First-principles data

With r²SCAN+U, we obtain for Mn2O6V (P21) a cell volume per atom of 9.5 Å^3/atom.
With r2SCAN, we obtain for Rb2CuSb (Cmcm) a cell volume per atom of 36.3 Å^3/atom.
With r2SCAN, we obtain for Mg4N6Sr3Zn2 (P-3m1) a magnetization M of 0.00 Bohr magnetons per atom.
Calculations on Al2Mg4Y3 (P-62m) with PBE yield a magnetization M of 0.00 Bohr magnetons per atom.
Calculations on K2NaCrCl6 (Fm-3m) with r²SCAN+U+rVV10 yield a ΔHf of -1.90 eV atom⁻¹.
With r²SCAN+U, we obtain for rhombohedral perovskite lanthanum cobaltate a ΔHf of -2.54 eV atom⁻¹. When LaCoO3 (R-3c) is measured, the formation enthalpy is -1232 kJ/mol (powder, 298.15 K, acid solution calorimetry).
Calculations on BeSe2Zn (P-4m2) with r²SCANh yield a theoretical bandgap energy of 3.61 eV.
With r²SCAN+U, we obtain for strontium molybdenum trioxide (C2/m) a theoretical density of 5.99 g/cm3 and an energy relative to the most stable decomposition products of 8 meV atom⁻¹. In experiments on SrMoO3 (cubic perovskite, Pm-3m), the density is 6.127 g/cm³ (theoretical density).
With PBE, we obtain for Rh7Sm2 (R-3m) a ΔHf of -0.45 eV atom⁻¹.
Calculations on SmN (Fm-3m) with HSE06 (remark: 4f levels left out) yield a theoretical bandgap energy of 0.67 eV. Experimentally, SmN (Fm-3m) has an optical gap of 1.3 eV (give or take 0.1, at an unstated temperature, by optical reflection and transmission, on a polycrystalline film).
With r2SCAN, we obtain for LaSi2Y (I41md) a magnetization M of 0.12 Bohr magnetons per atom.
With r2SCAN, we obtain for Fe8Ge (R-3) a magnetization M of 2.29 Bohr magnetons per atom.